* MgCd2HgS4 (space group #156): PET-OMat-S (machine-learned potential) (remark: without LO-TO splitting) highest-frequency Γ mode without LO–TO splitting 341 cm-1
* ZnSiN2 (zinc silicon nitride) (space group #160): PET-MAD-S 1.6 (machine-learned potential) lowest ω_opt(Γ) (< 0 if imaginary) 181.8 cm-1
* RhCo (space group #187), +3% biaxial strain in the (0001) plane, other dimensions held: LDA computed E_gap 0.00 eV
* TaNbCN (space group #166), R-3m order with 12% unlike pairs: LDA (remark: doubtful: it includes the strain energy of another functional's geometry) ΔE relative to the R-3m ordered structure (25% unlike pairs) 1.571 meV per atom
* ordered In0.25Ga0.75S (space group #156): PBE+D3(BJ) stiffness matrix element C13 11.98 GPa, stiffness matrix element C33 37.18 GPa, stiffness matrix element C44 10.71 GPa, Voigt-Reuss-Hill Poisson ratio ν_VRH 0.249
* K2Ge2Se5 (space group P21/m), +2.25% shear strain between [001] and [010]: PBE electron band mass 0.37 m₀
* Sc2O2S (scandium oxysulfide) (space group #139), on the lattice of Sc2O2Se: HSE06 computed E_gap 2.53 eV
* Ca2SiO4 (dicalcium silicate) (space group #186): SevenNet-0 (machine-learned potential) average volume per atom 14.3 Å³ per atom; vs lab value: Ca2SiO4 (P21/c): volume 12.32 Å³/atom (diffraction)
* magnetite (ferroferric oxide), +1.2% uniaxial strain along [111]: CHGNet 0.3.0 (machine-learned potential) (remark: not the ground state) average volume per atom 11.2 Å³ per atom; vs lab value: unstrained Fe3O4 (Fd-3m): volume 10.58 Å³/atom (diffraction)
* Sb4Se3Te3 (space group P2/m): PET-OMAD-S+D3(BJ) (machine-learned potential) bulk elastic modulus 49 GPa
* Sn3S2Te3Se, sheet: HSE06 (remark: doubtful) IP 5.91 eV
* Ca2LaCP (space group #99): PBEsol computed E_gap 0.00 eV
* CuAu-ordered Ga0.5Al0.5As, -2% biaxial strain in the (001) plane: LDA average volume per atom 21.8 Å³ per atom
* Cs2LiInCl6 (space group P4/mmm), -0.8% biaxial strain in the (001) plane: HSE06@PBE computed E_gap 2.24 eV
* MnNi3O4 (space group #10), +1% biaxial strain in the (001) plane: PBEsol density of electronic states g(E) within roughly 0.4 eV on either side of the Fermi level 0.414 states/eV per atom, elastic strain energy 1.750 meV per atom, mean in-plane normal stress in the tension-positive convention 3.109 GPa
* Na4RuPtSb4 (space group #12): PBE formation enthalpy -0.25 eV/atom
* RhPt2 (space group #164), +2.25% biaxial strain in the (0001) plane: PBE lowest ω_opt(Γ) (< 0 if imaginary) 78.56 cm-1
* rock-salt sodium hydride: MACE-MPA-0 (machine-learned potential) speed of sound (longitudinal, polycrystalline) 5.699 km s⁻¹, polycrystalline shear wave velocity 3.446 km s⁻¹, Debye temperature from elastic constants 466.6 K
* LiNbO3 (lithium niobate) (space group #33), +2.4% biaxial strain in the (001) plane: PBEsol computed E_gap 2.72 eV; vs lab value: unstrained LiNbO3 (R3c): optical gap 3.8 eV (single crystal, approximate, absorption edge at 330 nm)
* Pb2NbZrO6 (space group #225), +1% uniaxial strain along [110]: PBE density of electronic states g(E) within roughly 0.2 eV on either side of the Fermi level 0.400 states/eV per atom, elastic strain energy 0.438 meV per atom, tension-positive uniaxial stress 0.827 GPa
* LiAgH2O2 (space group #28): HSE06 computed direct band gap 3.408 eV
* CSi7 (space group #121): PBEsol computed direct band gap 0.246 eV
* ordered AlP0.25As0.75 (space group #215): LDA electron band mass 0.30 m₀
* Hf5Ge3 (space group #193), -1.5% biaxial strain in the (10-10) plane: PBE average volume per atom 18.9 Å³ per atom